Calculated properties

When monoclinic ordered In$_{0.5}$Al$_{0.5}$N in #8 (-3% uniaxial strain along [100]) is calculated with LDA, the volume per atom is 12 Å^3/atom. When orthorhombic ordered Hf$_{0.5}$Zr$_{0.25}$Ti$_{0.25}$O$_{2}$ in #25 (at 1.5 GPa) is calculated with PBE, the calculated lowest direct bandgap is 2.901 eV. We ran PET-OMat-S (machine-learned potential) on tetragonal HfO$_{2}$ (hafnium oxide) in #137 (+1.5% shear strain between [001] and [100]) and found that its strain energy is 0.079 meV per atom and its τ is 0.163 GPa. Experimentally, La2O3 (P-3m1) has a density of 6.51 g/cm³ (hexagonal, X-ray) and a = 3.937, c = 6.13 Å (hexagonal). When La2O3 in P-3m1 is calculated with LDA, the mass density is 6.957 g/cm³, the average nearest-neighbor distance is 2.403 Å, the lattice parameter a is 3.885 Å, the lattice parameter c is 5.949 Å and the ⟨d⟩ from the La site to its 7 NNs is 2.488 Å. We ran LDA on trigonal In$_{6}$P$_{2}$As$_{3}$Sb in #156 and found that its calculated band-gap energy is 0.0 eV. We ran PBEsol on W3MoGeSi7 in Imm2 (+2.4% biaxial strain in the (001) plane, other dimensions held) and found that its average nearest-neighbor distance is 2.595 Å, its shortest W–neighbor distance in the first coordination shell is 2.623 Å and its maximum distance from W to its first-shell neighbors is 2.698 Å. When ZnP2O6 (C2/c) is measured, a = 9.734, b = 8.889, c = 4.963 Å (diffraction structure determination, on the paper's own axes). When ZnP2O6 (amorphous) is measured, the density is 2.88 g/cm³ (melt-quenched glass). When monoclinic ZnP$_{2}$O$_{6}$ (zinc metaphosphate) in #15 is calculated with PBE, the lattice parameter a is 9.972 Å, the unit-cell parameter b is 9.124 Å, the lattice parameter c is 5.023 Å, the mass density is 3.438 g/cm³, the average nearest-neighbor distance is 1.584 Å and the β (conventional cell) is 109.3 deg. When rhombohedral ordered Sc$_{0.5}$In$_{0.5}$N in #166 is calculated with MACE-MPA-0 (machine-learned potential) (remark: without LO-TO splitting), the ω$_{max}$(Γ) is 495 cm-1. Experimentally, unstrained BP (F-43m) has a band gap of 2.0 eV (298 K). When zinc-blende boron phosphide in #216 (+1.5% biaxial strain in the (001) plane) is calculated with GW (G0W0 from PBE), the calculated band-gap energy is 1.6 eV. When trigonal TiHf$_{2}$C$_{3}$ in #164 is calculated with LAK, the DOS near E$_{F}$ (about ±0.2 eV) is 0.114 states/eV per atom. We ran PBEsol on cubic InCs$_{2}$SbBr$_{6}$ in #225 (-3% biaxial strain in the (111) plane) and found that its strain energy is 3.577 meV per atom and its direction-averaged in-plane stress σ$_{ip}$ (positive for tension) is -0.477 GPa. When a 2D slab of Hf$_{2}$ZrS$_{6}$ is calculated with PBEsol, the ionization energy is 6.3 eV. When cubic Al$_{2}$CoIr in #225 is calculated with PBEsol, the lowest zone-center optical phonon frequency (negative if imaginary) is 202.8 cm-1. We ran r²SCAN on La3Zr3In2C2 in P-4m2 (on the lattice of Sr3Zr3In2C2) and found that its average nearest-neighbor distance is 2.607 Å and its ⟨d⟩ from the La site to its 2 NNs is 2.572 Å. When orthorhombic Fe$_{4}$Ba$_{2}$P$_{3}$Br$_{3}$ in #38 is calculated with PET-OMat-S (machine-learned potential), the E$_{form}$ is -0.6 eV/atom. We ran PBEsol on hexagonal Ga$_{2}$Ca in #191 (started as P6/mmm) and found that its volume per atom is 21 Å^3/atom. When monoclinic PtCoSi$_{2}$ in #4 (+1.5% biaxial strain in the (010) plane) is calculated with PET-OMAD-S (machine-learned potential), the volume per atom is 13 Å^3/atom. We ran PW91+U on tetragonal ordered SrZr$_{0.5}$Ti$_{0.5}$O$_{3}$ in #99 (at 6 GPa) and found that its electron effective mass m* is 0.62 m0. We ran PBEsol on rhombohedral ordered InP$_{0.75}$Sb$_{0.25}$ in #160 and found that its B$_{0}$ is 58 GPa. When hcp Ru in P63/mmc (+1.5% biaxial strain in the (10-10) plane) is calculated with r²SCAN, the DOS near E$_{F}$ (about ±0.2 eV) is 0.817 states/eV per atom, the Fermi-surface average of v$_{F}$ is 6.488 10⁵ m/s, the strain energy is 12.95 meV per atom and the direction-averaged in-plane stress σ$_{ip}$ (positive for tension) is 10.03 GPa. We ran r²SCAN on trigonal ordered TiS$_{0.75}$Se$_{0.25}$Te in #156 (remark: doubtful: it includes the strain energy of another functional's geometry) and found that its E$_{form}$ is -1.1 eV/atom. When trigonal ordered Ga$_{0.5}$Al$_{0.5}$As in #156 (-2.4% biaxial strain in the (0001) plane) is calculated with PBEsol, the volume per atom is 22 Å^3/atom. We ran EAM (force field) on rhombohedral Co$_{12}$TaTi$_{3}$ in #166 (+2.4% biaxial strain in the (0001) plane) and found that its volume per atom is 13 Å^3/atom. We ran PBEsol on tetragonal Ti$_{2}$PbCaO$_{6}$ in #123 and found that its calculated band-gap energy is 2.0 eV. We ran PBE on ZrTi3Si4 in Pm (at 8 GPa) and found that its DOS near E$_{F}$ (about ±0.2 eV) is 0.294 states/eV per atom. We ran vdW-DF-cx on AgLaI4 in Pmc21 (remark: doubtful: it includes the strain energy of another functional's geometry) and found that its E$_{form}$ is -1.4 eV/atom. When monoclinic ordered Sr$_{0.25}$Ca$_{0.75}$O in #12 is calculated with PBE+D3(BJ), the calculated lowest direct bandgap is 3.816 eV. When orthorhombic In$_{2}$PBr in #31 (+1.5% uniaxial strain along [100]) is calculated with PBE+D3(BJ), the calculated lowest direct bandgap is 0.813 eV. When orthorhombic ordered Sc$_{0.6}$Al$_{0.4}$N in #71 (-1% biaxial strain in the (001) plane) is calculated with PET-OMat-S (machine-learned potential), the strain energy is 3.207 meV per atom and the direction-averaged in-plane stress σ$_{ip}$ (positive for tension) is -4.983 GPa. We ran PBE on CrNbTe4 in Cmmm (remark: doubtful: it includes the strain energy of another functional's geometry) and found that its E$_{form}$ is -0.1 eV/atom. We ran PBE+U on Sr2CuNi2O5 in Cmmm and found that its max. atomic spin moment m$_{s}$ is 0.000 μ_B. When orthorhombic Sn$_{3}$SSe$_{2}$ in #71 is calculated with PBEsol, the volume per atom is 25 Å^3/atom.